Calculated properties

Task: estimate the PET-OMat-S (machine-learned potential) result for Ag5GaAs [P4/mmm].
Answer: volume 19.0 Å³/atom

Q: What does PET-OMAD-S (machine-learned potential) give for Be2Sn2P3Sb [C2]?
A: The volume is 21.2 Å³/atom.

Q: What does MACE-MPA-0 (machine-learned potential) give for Pb3HfTiMnO9 [P3m1]?
A: The volume is 13.1 Å³/atom.

Task: estimate the r2SCAN result for La4AlGa3O12 [P-1].
Answer: volume 11.6 Å³/atom

Q: What does SevenNet-l3i5 (machine-learned potential) give for FeCoPd2 [P3m1]?
A: The volume is 13.7 Å³/atom.

Task: estimate the MACE-MPA-0 (machine-learned potential) result for ScNb2O6 [P21/c].
Answer: volume 12.4 Å³/atom

Task: estimate the PET-OMat-S (machine-learned potential) result for GaAlBi2 [Pmm2] (-3% biaxial strain in the (001) plane).
Answer: volume 32.7 Å³/atom

Q: What does vdW-DF-cx give for Ba2Au3Al4As [P-4m2]?
A: The volume is 22.3 Å³/atom.

Task: estimate the r2SCAN result for antifluorite Rb2O [Fm-3m] (2 GPa).
Answer: volume 24.1 Å³/atom
Experiment gives Rb2O (Fm-3m) at ambient pressure a volume of 25.52 Å³/atom (diffraction).

Task: estimate the HSE06 result for Pt2GaSn [Fdd2].
Answer: volume 18.4 Å³/atom

Q: What does HSE06+D3 give for Hf2Pt2S3Se5 [P3m1] (-2% uniaxial strain along [1-100])?
A: The volume is 22.4 Å³/atom.

Task: estimate the PBEsol result for CsKCu2C4 [P4/mmm] (+0.5% biaxial strain in the (001) plane).
Answer: volume 25.6 Å³/atom

Q: What does PET-OMAD-S (machine-learned potential) give for Ta5Rh [Cmmm] (uniaxially strained by +1% along [100])?
A: The volume is 16.9 Å³/atom.

Q: What does r2SCAN give for Ti3Cu2In3 [P-62m] (+1.6% biaxial strain in the (0001) plane) (remark: doubtful)?
A: The volume is 17.5 Å³/atom.

Q: What does rev-vdW-DF2 give for Ta2CdBr6 [C2/m]?
A: The volume is 25.8 Å³/atom.

Q: What does PBEsol give for Co2TiSi2 [I4/mmm]?
A: The volume is 12.5 Å³/atom.